{"formula": "Rh2Pd7", "sg": "Fmmm", "xc": "HSE06", "density of states within about 0.2 eV of the Fermi energy [states/eV per atom]": 0.530, "spin polarization ratio near the Fermi energy [%]": -70.07, "maximum local spin moment [μB]": 1.635}
{"formula": "hexagonal GaAlZn4O7", "sg": "P6_3/mmc", "case": "-1.5% biaxial strain parallel to (0001)", "xc": "CHGNet 0.3.0+D3(BJ) (machine-learned potential)", "strain energy per atom [meV/atom]": 4.857, "mean in-plane stress σ∥ (positive = tensile) [GPa]": -4.788}
{"formula": "tetragonal Pu2SOBr2", "sg": "P-4m2", "xc": "LDA+U", "maximum local spin moment [μB]": 4.716}
{"formula": "orthorhombic AuIrLaCa", "sg": "Amm2", "xc": "PBEsol", "density of states within about 0.2 eV of the Fermi energy [states/eV per atom]": 0.499, "average band velocity magnitude at EF [10⁵ m/s]": 4.568}
{"formula": "tetragonal PbPd5P", "sg": "P4/mmm", "xc": "WC", "mean atomic volume [Å³/atom]": 15.9}
{"formula": "tetragonal Al3Ti2", "sg": "I4/mmm", "xc": "PET-OMat-S (machine-learned potential)", "bulk modulus B0 [GPa]": 108}
{"formula": "tetragonal Fe5W4Ge", "sg": "P4/mmm", "xc": "PBEsol", "net magnetization [μ_B/atom]": 0.69}
{"formula": "monoclinic TaTiO4", "sg": "P2/c", "xc": "LDA", "computed E_gap [eV]": 0.00}
{"formula": "rhombohedral Al3RuW2", "sg": "R-3m", "xc": "PBEsol", "density of states within about 0.2 eV of the Fermi energy [states/eV per atom]": 0.508}
{"formula": "RuBi2O6", "sg": "C2/m", "case": "+0.8% biaxial strain in the (100) plane", "xc": "SevenNet-0 (machine-learned potential)", "strain energy per atom [meV/atom]": 0.960, "mean in-plane stress σ∥ (positive = tensile) [GPa]": 1.373}
{"formula": "monoclinic CuGeF4", "sg": "C2/c", "case": "at 3 GPa", "xc": "r2SCAN", "lattice parameter a [Å]": 6.912, "length of lattice vector b [Å]": 10.97, "c-axis length [Å]": 4.980, "theoretical density [g/cc]": 4.662, "mean distance to the closest neighbouring atom [Å]": 1.925, "minimum first-shell distance around F [Å]": 1.849}
{"formula": "CuNi5Al2", "sg": "I4/mmm", "xc": "r2SCAN", "density of states within about 0.2 eV of the Fermi energy [states/eV per atom]": 0.713}
{"formula": "orthorhombic GaInS3", "sg": "Cmc2_1", "case": "-2.4% biaxial strain parallel to (010)", "xc": "rev-vdW-DF2", "computed E_gap [eV]": 1.80, "expt.": "unstrained GaInS3 (P61): band gap 2.73 eV (imaging spectroscopic ellipsometry)"}
{"formula": "tetragonal AgLa4Mg3", "sg": "P4/mmm", "xc": "r2SCAN", "computed E_gap [eV]": 0.00}
{"formula": "triclinic C2H8Cl2N4Se2Zn", "sg": "P-1", "xc": "HSE06+D3", "mean atomic volume [Å³/atom]": 14.5}
{"formula": "tetragonal NiMo2", "sg": "I4/mcm", "case": "under biaxial strain of +1.6% in the (001) plane, other dimensions fixed", "xc": "SOGGA", "density of states within about 0.2 eV of the Fermi energy [states/eV per atom]": 1.082, "strain energy per atom [meV/atom]": 12.85, "mean in-plane stress σ∥ (positive = tensile) [GPa]": 9.464}
{"formula": "hexagonal PtSSe", "sg": "P6_3mc", "xc": "rev-vdW-DF2", "formation enthalpy [eV per atom]": -0.41}
{"formula": "rhombohedral Cd7S2Se2Te3", "sg": "R3m", "xc": "PET-OMat-S+D3(BJ) (machine-learned potential)", "remark": "without LO-TO splitting", "highest optical phonon frequency at Γ [1/cm]": 269}
{"formula": "orthorhombic CoPt2W", "sg": "Cmcm", "xc": "PBEsol", "formation enthalpy [eV per atom]": -0.21}
{"formula": "FeCoAl4O8", "sg": "F-43m", "xc": "r2SCAN", "remark": "not the ground state", "mean atomic volume [Å³/atom]": 9.5}
{"formula": "Zr2N2BrI", "sg": "Pmm2", "xc": "PBEsol", "computed minimum vertical band gap [eV]": 1.299}
{"formula": "triclinic C32H30O8S2", "sg": "P-1", "case": "at 1.5 GPa", "xc": "rVV10", "longest center-to-vertex distance in the C coordination polyhedron [Å]": 1.494, "volume change [%]": -7.718}
{"formula": "tetragonal Fe2CrScC", "sg": "P4/mmm", "xc": "LDA", "net magnetization [μ_B/atom]": 0.41}
{"formula": "orthorhombic ErSeBr", "sg": "Pmmn", "xc": "r²SCAN+D3(BJ)", "remark": "not the ground state", "formation enthalpy [eV per atom]": -2.35}